Crystal; Space group; Functional; Modulus of rigidity (G) [GPa]; Young's modulus [GPa]; lab value
calcium ruthenium oxide Ca3RuO6; P2_1/c, monoclinic; DFT (r2SCAN); 57; 150; -
C49 titanium disilicide; Cmcm, orthorhombic; DFT (PBEsol); 116; 274; "TiSi2 (C49, Cmcm): Young's modulus = 142 GPa (film, wafer curvature); TiSi2 (Fddd): shear modulus = 116.9 GPa (single crystal, Hill average of Nakamura's measured elastic constants)"
CaCrO3; Pnma; r²SCAN+U+rVV10; 110; 278; -
defect chalcopyrite manganese selenogallate; -; DFT (r2SCAN); 21; 54; -
barium gallium selenide BaGa2Se4; Cccm, orthorhombic; r²SCAN+rVV10; 18; 46; -
V10Ge3Si3; Fmm2, orthorhombic; DFT (r2SCAN); 123; 293; -
SrPrCu2Ge2; P-3m1; DFT (r2SCAN); 41; 104; -
magnesium zinc selenide Mg4ZnSe5; Cmc2_1, orthorhombic; r²SCAN+rVV10; 18; 49; -
AgSe2; Pa-3; DFT (r2SCAN); 18; 50; -
GaZr4N3; P63/mmc; DFT (r2SCAN); 120; 298; -
intermetallic ZnGa; Cmcm, orthorhombic; DFT (r2SCAN); 26; 69; -
ZnInAsTe; R3m, rhombohedral; r²SCAN+rVV10; 26; 67; -
hafnium platinum germanide HfPtGe; Pnma, orthorhombic; DFT (r2SCAN); 87; 227; -
yttrium rhodium silicide YRhSi; Pnma, orthorhombic; DFT (r2SCAN); 67; 171; -
europium indium nitride EuInN; Cmcm, orthorhombic; DFT (r2SCAN); 50; 124; -
intermetallic Zr7Pd16TlGa8; Fm-3m, cubic; DFT (PBEsol); 10; 31; -
intermetallic La2Mg7; P-3m1, trigonal; r²SCAN+rVV10; 25; 61; -
ZnNi3B4O10; P1, triclinic; r²SCAN+U; 58; 153; -
strontium indium arsenide SrIn2As2; P6_3/mmc, hexagonal; r²SCAN+rVV10; 33; 82; -
barium lanthanum niobium oxide Ba2LaNbO6; C2/m, monoclinic; DFT (r2SCAN); 44; 119; -
zinc indium gallium oxide Zn4InGaO7; P6_3/mmc, hexagonal; DFT (r2SCAN); 53; 144; -
intermetallic RbSn3; P6_3/mmc, hexagonal; r²SCAN+rVV10; 7; 19; -
Fe(N2H5)2(SO4)2; P-1; r²SCAN+rVV10; 21; 54; -
Sc2NiIr5B2; P4/mbm; DFT (r2SCAN); 84; 227; -